{"compound": "Mg2Al4C4H", "space_group": "P3m1", "system": "no spin", "method": "r2SCAN", "V/N [Å^3/atom]": 10.9}
{"compound": "TaTeSe", "space_group": "P-3m1", "method": "PBEsol", "V/N [Å^3/atom]": 24.0}
{"compound": "Ni12Cu4Zn6PbBi2", "space_group": "P4/mmm", "method": "r2SCAN", "V/N [Å^3/atom]": 13.7}
{"compound": "Pt2PbSb", "space_group": "Pmmn", "method": "r2SCAN", "V/N [Å^3/atom]": 21.6}
{"compound": "La4Au9Ga24", "space_group": "C2/m", "method": "PBEsol", "V/N [Å^3/atom]": 18.8}
{"compound": "alpha-NdIr2Si2", "method": "r2SCAN", "V/N [Å^3/atom]": 17.1}
{"compound": "Na2ThCl6", "space_group": "P4_2/mnm", "method": "r²SCAN+rVV10", "V/N [Å^3/atom]": 28.5}
{"compound": "Ti3Ga2Al", "space_group": "P4/mmm", "method": "r2SCAN", "V/N [Å^3/atom]": 15.7}
{"compound": "PaGe2", "space_group": "Fddd", "method": "r2SCAN", "V/N [Å^3/atom]": 20.9}
{"compound": "CsInB2N2", "space_group": "R-3m", "method": "r²SCAN+rVV10", "V/N [Å^3/atom]": 23.7}
{"compound": "BiAsO4", "space_group": "I4_1/a", "method": "HSE06", "V/N [Å^3/atom]": 12.6, "measured": "volume = 12.58 Å³/atom (diffraction)"}
{"compound": "ZrSe3", "space_group": "P2_1/m", "method": "r²SCAN+rVV10", "V/N [Å^3/atom]": 24.1, "measured": "volume = 23.89 Å³/atom (diffraction)"}